Calculated properties

cubic TaWTiRu (No. 216) was studied in MACE-MPA-0 (machine-learned potential), where its V/N equals 15.9 Å^3/atom.

rhombohedral Al2AsP (No. 166) was studied in LDA, where its V/N equals 16.7 Å^3/atom.

tetragonal K2PdBr4 (No. 123) (uniaxial [001] strain of +3%) was studied in GGA-PBEsol, where its V/N equals 33.7 Å^3/atom. As measured, unstrained K2PdBr4 (P4/mmm) has a volume of 33.79 Å³/atom (diffraction).

tetragonal Al2GaN3 (No. 139) was studied in PET-OMAD-S (machine-learned potential), where its V/N equals 8.7 Å^3/atom.

β-CoAl (uniaxial [110] strain of +2.25%) was studied in SevenNet-l3i5 (machine-learned potential), where its V/N equals 11.7 Å^3/atom.

Within PBE+D4, CdZn2O3 (I-4m2) is found to have a V/N of 13.5 Å^3/atom.

zinc-blende GaAs (F-43m) (-4.5% biaxial strain in the (111) plane) was studied in GFN1-xTB (tight binding), where its V/N equals 22.6 Å^3/atom. In experiments on unstrained GaAs (F-43m), the volume is 22.59 Å³/atom (diffraction).

Within PET-OMAD-S (machine-learned potential), alpha-MgH2 (No. 136) (uniaxial [110] strain of +1%) is found to have a V/N of 10.1 Å^3/atom. Experiment gives unstrained MgH2 (P42/mnm) a volume of 10.27 Å³/atom (diffraction).

AgAl4 (I4/m) was studied in LDA, where its V/N equals 15.9 Å^3/atom.

Within AM05, hcp La (No. 194) is found to have a V/N of 35.1 Å^3/atom. In experiments on La (Fm-3m), the volume is 37.30 Å³/atom (diffraction).

trigonal GaAl2SbP2 (No. 156) was studied in PET-OMat-S+D3(BJ) (machine-learned potential), where its V/N equals 22.9 Å^3/atom.

body-centered cubic Li was studied in GGA-PBEsol, where its V/N equals 20.3 Å^3/atom. In experiments on Li (Im-3m), the volume is 21.61 Å³/atom (293 K, diffraction).

Within GGA-PBEsol, ZnTe (F-43m) (-1.2% biaxial strain in the (001) plane) is found to have a V/N of 27.6 Å^3/atom. Experimentally, unstrained ZnTe (F-43m) has a volume of 28.22 Å³/atom (diffraction).

Within WC, hexagonal TaMo2N3 (No. 189) is found to have a V/N of 10.3 Å^3/atom.

LuIn3 (Pm-3m) was studied in GGA-PBE, where its V/N equals 24.6 Å^3/atom. As measured, it has a volume of 23.59 Å³/atom (diffraction).

cubic LiMgPtSn (No. 216) was studied in LDA, where its V/N equals 16.0 Å^3/atom. In experiments on LiMgPtSn (F-43m), the volume is 16.36 Å³/atom (diffraction).